Calculated properties

Compound; Symmetry; Case; Functional; Remark; Result; measured
SeTeZr; -; ultrathin sheet, biaxially strained in plane by +3%; r2SCAN meta-GGA; doubtful; ionization potential 5.43 eV; -
trigonal CGa2S; P3m1, trigonal; biaxial ε∥ = +3.6%, (10-10) plane; rSCAN; -; "energy relative to the unstrained cell 21.98 meV/atom; mean in-plane stress, positive in tension 5.480 GPa"; -
GeGa2Te4; -; sheet; DFT (PBEsol); doubtful; work function 4.84 eV; -
monoclinic GePd4Si3; Pm, monoclinic; -; DFT (PBE); -; volume 15.4 Å³ per atom; -
rhombohedral AgBiSe2; -; -; DFT (PBEsol); -; formation energy -0.26 eV per atom; AgBiSe2 (P-3m1): formation enthalpy = -94.1 kJ/mol, or -0.244 eV/atom (298 K, EMF)
hexagonal NPa; P6_3mc, hexagonal; -; DFT (PBEsol); -; volume 17.8 Å³ per atom; -
cubic O3PbTi; -; -; SCAN; -; calculated smallest direct gap 2.033 eV; -
TaNb5C2N4; C2/m; -1.6% biaxial strain in the (010) plane; r2SCAN meta-GGA; -; "lattice constant a 16.11 Å; lattice constant b 3.163 Å; lattice constant c 5.350 Å; density 9.371 g/cm³; mean distance to the nearest neighbour 2.168 Å; shortest distance from C to its first shell of neighbours 2.140 Å"; -
rhombohedral GeO8Si3; R3m, rhombohedral; -; r2SCAN meta-GGA; -; volume 17.8 Å³ per atom; -
cubic BaO3Zr; Pm-3m, cubic; -; DFT (PBE); -; "elastic constant C44 87.50 GPa; Poisson's ratio (Hill average) 0.238; longitudinal speed of sound in a polycrystal 6.773 km/s; transverse speed of sound in a polycrystal 3.971 km/s; elastic Debye temperature 527.5 K"; Poisson's ratio = 0.31, Debye temperature = 544 K (from elastic constants, ultrasonic pulse echo)
trigonal Cd2MgO4Zn; P3m1, trigonal; -; DFT (PBEsol); -; mean electron effective mass 0.10 electron masses; -
cubic AgNi2Sn; Fm-3m, cubic; -; DFT (PBE); -; "density of states within about 0.2 eV of the Fermi level 0.582 states/eV per atom; mean Fermi velocity 6.055 10⁵ m/s"; -
rhombohedral GeSi3; R3m, rhombohedral; biaxial ε∥ = -0.75%, (0001) plane; SevenNet-l3i5 (machine-learned potential); -; volume 21.0 Å³ per atom; -
tetragonal FeGa2Te4; P-42m, tetragonal; pressurized to 6 GPa; HSE06 hybrid DFT; -; largest spin moment on one atom 3.399 μB; -
rhombohedral O9Pb3W2; R-3c, rhombohedral; -; DFT-LDA; -; "density 10.10 g/cm³; mean distance to the nearest neighbour 2.029 Å; lattice constant a 9.779 Å; lattice constant c 13.50 Å; mean distance from the Pb site to its 12 nearest neighbours 2.826 Å"; -
orthorhombic GeHf2O8Ta; Pmm2, orthorhombic; pressurized to 3 GPa; DFT (PBEsol); -; density of states within about 0.4 eV of the Fermi level 0.177 states/eV per atom; -
trigonal HfSSe; P3m1, trigonal; biaxial ε∥ = +1.5%, (0001) plane; DFT-LDA; without LO-TO splitting; highest zone-center phonon frequency 296 cm⁻¹; -
rhombohedral La2Zn17; R-3m, rhombohedral; uniaxially strained by +2.25% along [1-100]; PET-OMat-S (machine-learned potential); -; volume 17.1 Å³ per atom; unstrained La2Zn17 (R-3m): volume = 16.89 Å³/atom (diffraction)
Li2TaNbO6; R-3; -; DFT (PBEsol); -; "lattice constant a 5.166 Å; lattice constant c 13.73 Å; density 6.025 g/cm³; mean distance to the nearest neighbour 1.982 Å; shortest distance from Li to its first shell of neighbours 1.992 Å; longest distance from Li to its first shell of neighbours 1.992 Å"; -
zinc-blende ZnS; F-43m; -; DFT-LDA; -; bulk modulus 82 GPa; bulk modulus = 77.1 GPa
monoclinic AsIn4P3; Cm, monoclinic; -; DFT (PBEsol); -; "lattice constant a 13.91 Å; lattice constant b 4.197 Å; lattice constant c 7.262 Å; density 4.989 g/cm³; mean distance to the nearest neighbour 2.555 Å; β of the conventional cell 100.1 °"; -
orthorhombic As2Ga3P; Imm2, orthorhombic; -; PET-OMat-S (machine-learned potential); -; lowest optical phonon at the zone centre (negative if imaginary) 74.93 cm⁻¹; -
cubic MoNiO6Sr2; Fm-3m, cubic; -; DFT (PBE); doubtful: it includes the strain energy of another functional's geometry; formation energy -2.18 eV per atom; MoNiO6Sr2 (I4/m): formation enthalpy = -2418 kJ/mol (powder, 298.15 K, drop solution calorimetry)
hexagonal Mo2ReTe8Ti; P-6m2, hexagonal; pressurized to 4 GPa; r2SCAN meta-GGA; -; density of states within about 0.4 eV of the Fermi level 0.385 states/eV per atom; -
tetragonal O2Sn; P4_2/nmc, tetragonal; lattice parameters set to ZrO2 values; r2SCAN+SOC; -; lowest optical phonon at the zone centre (negative if imaginary) -100.6 cm⁻¹; -
orthorhombic Ag2AuSn; Pmm2, orthorhombic; lattice parameters set to Ag2CuSn values; DFT (PBEsol); -; density of states within about 0.2 eV of the Fermi level 0.250 states/eV per atom; -
cubic O6RuSnSr2; Fm-3m, cubic; -; MACE-MPA-0 (machine-learned potential); -; "longitudinal speed of sound in a polycrystal 6.241 km/s; transverse speed of sound in a polycrystal 3.382 km/s; elastic Debye temperature 473.7 K"; -
HgZnSe2; R3m; +2.4% biaxial strain in the (11-20) plane; DFT (PBE); -; strain normal to the (11-20) plane -2.001 %; -
rhombohedral CaMn4O8; R-3m, rhombohedral; ε_biax = +1% in the (0001) plane, all other strains zero; DFT (PBEsol); -; "density of states within about 0.4 eV of the Fermi level 0.410 states/eV per atom; spin polarisation near the Fermi level -96.90 %; largest spin moment on one atom 2.133 μB; energy relative to the unstrained cell 2.574 meV/atom; mean in-plane stress, positive in tension 3.373 GPa"; -
Si3Sb4; P63; -; DFT (PBE); -; "density of states within about 0.4 eV of the Fermi level 0.198 states/eV per atom; energy relative to the P63/m structure -24.80 meV/atom"; -
rhombohedral In2SSe; R3m, rhombohedral; -; PET-OMAD-S+D3(BJ) (machine-learned potential); -; formation energy -0.50 eV per atom; -
monoclinic CN5NbTa4W; Pm, monoclinic; uniaxially strained by +1.5% along [010]; DFT (PBE); -; "longest distance from W to its first shell of neighbours 2.023 Å; mean transverse strain -0.301 %"; -